Computed values

Q: What does r²SCAN give for ScLuAl2Se6 (P21/c)?
A: The mean first-shell distance at the Se site is 2.551 Å.

Task: estimate the GGA-PBE result for Mn6SnGeC2 (P4/mmm) (+3% [001] uniaxial strain).
Answer: a-axis lattice constant 3.829 Å, c-axis length 7.931 Å, density ρ 7.782 g cm⁻³, mean nearest-neighbour distance 2.084 Å, shortest Sn–X distance (X in the first shell) 2.708 Å and longest Sn–neighbour distance in the first coordination sphere 2.867 Å

Task: estimate the LDA+U result for SrTaSbO6 (F-43m).
Answer: V/N 13.3 Å³/atom

Task: estimate the r²SCAN result for TiSe2 (P63/mmc) (pressure: 2 GPa) (remark: doubtful: it includes the strain energy of another functional's geometry).
Answer: enthalpy difference with respect to the octahedral 1T structure 130.2 meV per atom

Task: estimate the GGA-PBEsol result for PdSi2 (I4/mcm).
Answer: V/N 14.7 Å³/atom

Q: What does DFT-LDA give for B1 YN (remark: doubtful: the gap is so narrow that the bands may be crossed or inverted)?
A: The computed E_gap is 0.11 eV.
In experiments on it, the band gap is 1.5 eV.

Task: estimate the PET-OMAD-S (machine-learned potential) result for LiLaZn4Ge4 (P4mm) (-1.5% uniaxial strain along [110]).
Answer: V/N 18.6 Å³/atom

Q: What does r²SCAN give for HgCdSe2 (P3m1)?
A: The wavenumber of the lowest-lying optical phonon at the Brillouin zone centre (negative if imaginary) is 25.11 cm-1.

Q: What does GFN1-xTB (tight binding) give for In2AlP3 (P3m1)?
A: The V/N is 24.6 Å³/atom.

Task: estimate the PBE+U result for Sr2HfSnO6 (P4/m).
Answer: computed direct gap Eg,dir 3.916 eV

Q: What does r2SCAN+D3(BJ) give for CsTlIF2 (Imm2) (remark: doubtful)?
A: The effective mass of electrons is 0.92 m₀.

Task: estimate the GGA-PBEsol result for ScGa2Al2N5 (R3m).
Answer: heat of formation -1.14 eV atom⁻¹

Q: What does EAM (force field) give for CoPt2Ni2 (Imm2)?
A: The V/N is 12.4 Å³/atom.

Q: What does HSE06@PBE give for Ba2ZrSnO6 (P4/mmm)?
A: The computed E_gap is 3.99 eV.
Experimentally, BaZr0.5Sn0.5O3 (alloy, Pm-3m) has a band gap of 4.2 eV (UV-vis diffuse reflectance at room temperature).

Task: estimate the PBE+U result for Ba2NiAl3O8 (P21).
Answer: heat of formation -2.97 eV atom⁻¹

Q: What does PBE+D4 give for BiSe (Fm-3m) (remark: doubtful: it includes the strain energy of another functional's geometry)?
A: The E − E(P-3m1) is 145.2 meV per atom.

Q: What does GGA-PBE give for AlSc3O6 (Cm)?
A: The average of the 6 shortest interatomic distances from the Al site is 2.024 Å.

Q: What does HSE06@PBE give for In5AlP6 (Pm)?
A: The computed E_gap is 1.44 eV.

Task: estimate the HSE06+SOC result for GeS (R3m).
Answer: computed E_gap 0.72 eV
In the lab, GeS (orthorhombic) shows a band gap of 1.6 eV (indirect).

Task: estimate the PBE+D3(BJ) result for LiCu2 (P-3m1).
Answer: computed E_gap 0.00 eV

Q: What does r²SCAN give for rock-salt ZnS (Fm-3m)?
A: The relative energy E_rel vs. the P63mc (form 1) polymorph is 312.9 meV per atom.

Task: estimate the GGA-PBEsol result for hcp Rb (P63/mmc).
Answer: wavenumber of the lowest-lying optical phonon at the Brillouin zone centre (negative if imaginary) 18.55 cm-1

Q: What does GLLB-SC give for Au6GaAlF12 (R-3m) (pressure: 20 GPa)?
A: The computed direct gap Eg,dir is 0.816 eV.

Task: estimate the PET-OMat-S+D3(BJ) (machine-learned potential) result for ScAlO3 (Cm) (-1.5% biaxial strain in the (100) plane).
Answer: V/N 11.0 Å³/atom
In the lab, unstrained ScAlO3 (Pnma) shows a volume of 9.30 Å³/atom (283 K, diffraction).